DFT results

formula; space group; functional; volume [A^3/atom]; measured
Os2CeB2; Fddd, no. 70; r2SCAN; 14.9; -
CrMnS2; C2/m, no. 12; r2SCAN; 16.6; -
CuAgS; Cmcm, no. 63; r²SCAN+rVV10; 17.8; volume = 18.00 Å³/atom (diffraction)
CuY3Li2Ge3; R3m, no. 160; r2SCAN; 20.0; -